In experiments on Hg2GeSe4 (I-4), the volume is 25.87 Å³/atom (150 K, diffraction). With r²SCAN, we obtain for Hg<sub>2</sub>GeSe<sub>4</sub> (I-4) a volume of 27 Å³ per atom.
Experiment gives NaZn4As3 (R-3m) a volume of 20.61 Å³/atom (200 K, diffraction). Calculations on NaZn<sub>4</sub>As<sub>3</sub> (P4/mmm) with r²SCAN+rVV10 yield a volume of 20 Å³ per atom.
With GGA-PBE, we obtain for Li<sub>6</sub>Sn (R-3m) a volume of 19 Å³ per atom.
With r²SCAN+rVV10, we obtain for Li<sub>4</sub>Cu<sub>2</sub>S<sub>3</sub> (Cmcm) a volume of 16 Å³ per atom.
Experimentally, ScP (Fm-3m) has a volume of 18.74 Å³/atom (diffraction). Calculations on NaCl-type scandium phosphide with r²SCAN yield a volume of 19 Å³ per atom.
With r²SCAN, we obtain for CsNaMgI<sub>4</sub> (I-4) a volume of 48 Å³ per atom.
With r²SCAN+rVV10, we obtain for CsCuTe<sub>4</sub> (P2<sub>1</sub>/c) a volume of 35 Å³ per atom.
Calculations on Mn<sub>2</sub>VS<sub>3</sub> (P6<sub>3</sub>/mcm) with r²SCAN yield a volume of 17 Å³ per atom.
Calculations on Sr2CuO4 (I4/mmm) with r²SCAN+rVV10 yield a volume of 13 Å³ per atom.
Calculations on ordered Mg<sub>0.25</sub>Zn<sub>0.75</sub>Te (P-4m2) with r²SCAN+rVV10 yield a volume of 29 Å³ per atom.
Calculations on LiCa<sub>3</sub>Mg (R3m) with r²SCAN+rVV10 yield a volume of 34 Å³ per atom.
With GGA-PBE, we obtain for YCuAl<sub>3</sub> (I4mm) a volume of 18 Å³ per atom.
With r²SCAN+U, we obtain for manganese hexafluorotitanate (MnTiF<sub>6</sub>) (R-3) a volume of 14 Å³ per atom.
In experiments on AgFeS2 (I-42d), the volume is 20.04 Å³/atom (diffraction). Calculations on silver iron sulfide (AgFeS<sub>2</sub>) (I-42d) with r²SCAN yield a volume of 21 Å³ per atom.
Measurements on Cu2O (Pn-3m) find a volume of 12.97 Å³/atom (diffraction). Calculations on Cu2O (Pn-3m) with GGA-PBE yield a volume of 13 Å³ per atom.
Experiment gives CaCrO4 (I41/amd) a volume of 13.89 Å³/atom (diffraction). With r²SCAN+U, we obtain for zircon-type calcium chromate a volume of 14 Å³ per atom.